{"compound": "Ga2SSe2", "space_group": "C2/m, No. 12", "method": "CAM-B3LYP", "calculated band gap Eg [eV]": 3.4}
{"compound": "NiCuRb2Cl6", "space_group": "P-3m1, No. 164", "system": "+1% equibiaxial strain in (0001)", "method": "GGA-PBEsol", "remark": "doubtful: the average over energy may be far from the value at the Fermi level itself, and can even change the other way", "DOS within ~0.2 eV of EF [states/eV per atom]": 0.764}
{"compound": "In6N5As", "space_group": "P31m, No. 157", "system": "-2.4% uniaxial strain parallel to [11-20]", "method": "HSE06 hybrid DFT", "calculated direct gap Eg,dir [eV]": 0.273}
{"compound": "niobium(V) oxide", "space_group": "C2/m, No. 12", "system": "+1.12% shear deformation between [100] and [010]", "method": "PET-OMAD-S (machine-learned potential)", "total energy per atom referenced to zero strain [meV/atom]": 0.227, "shear stress component [GPa]": 0.357}
{"compound": "Zn5SrSe6", "space_group": "C2/m, No. 12", "method": "r2SCAN meta-GGA", "average volume per atom [Å³/atom]": 22}
{"compound": "Mn2MgGeO6", "space_group": "R3, No. 146", "system": "in the MgMn2SnO6 lattice", "method": "GGA-PBEsol", "largest on-site spin moment [μ_B]": 4.199}
{"compound": "IrTi2Ge2", "space_group": "P4/mbm, No. 127", "method": "MACE-MPA-0 (machine-learned potential)", "E_form [eV atom⁻¹]": -0.6}
{"compound": "Sn3TiS8", "space_group": "P3m1, No. 156", "system": "-1% uniaxial strain parallel to [1-100]", "method": "r²SCAN+D3(BJ)", "cell parameter a [Å]": 3.579, "c-axis length [Å]": 23.69, "density ρ [g cm⁻³]": 4.148, "average nearest-neighbour interatomic distance [Å]": 2.519, "shortest Ti–neighbor distance in the first coordination shell [Å]": 2.453, "distance from Ti to its farthest first-shell neighbor [Å]": 2.468}
{"compound": "Fe3CoSi4", "space_group": "R3", "system": "+1.2% biaxial strain in the (0001) plane", "method": "WC", "magnetic moment per atom [μB per atom]": 0.2}
{"compound": "SnNiLuLi", "space_group": "F-43m, No. 216", "method": "r2SCAN meta-GGA", "effective mass of electrons [m_e]": 0.64}
{"compound": "PbSbAsO6", "space_group": "P312, No. 149", "method": "GW (G0W0 from r²SCAN)", "calculated band gap Eg [eV]": 4.3}
{"compound": "C3H5N3O8", "space_group": "Cmc21, No. 36", "method": "GW (G0W0 from r²SCAN)", "calculated direct gap Eg,dir [eV]": 7.518}
{"compound": "C10H12N2", "space_group": "Cc", "system": "at 2 GPa", "measured": "C10H12N2 (Cc): a = 5.113, b = 16.402, c = 10.171 Å (single crystal, 100 K, single-crystal X-ray diffraction, on the paper's own axes)", "method": "r²SCAN+D3(BJ)", "remark": "doubtful", "length of lattice vector b [Å]": 16.60}
{"compound": "Ru4NbTa3", "space_group": "I4/mmm, No. 139", "system": "-1.6% uniaxial strain parallel to [110]", "method": "r2SCAN meta-GGA", "average volume per atom [Å³/atom]": 16}
{"compound": "Al4Pd3CoSr2", "space_group": "P-4m2, No. 115", "system": "in the Sr2CoPd3Ga4 lattice", "method": "GGA-PBEsol", "DOS within ~0.2 eV of EF [states/eV per atom]": 0.612, "DOS spin polarization near EF [%]": 5.81, "largest on-site spin moment [μ_B]": 0.221}
{"compound": "HgPb2S2I2", "space_group": "C2/m, No. 12", "method": "DFT-LDA", "bulk modulus B0 [GPa]": 33}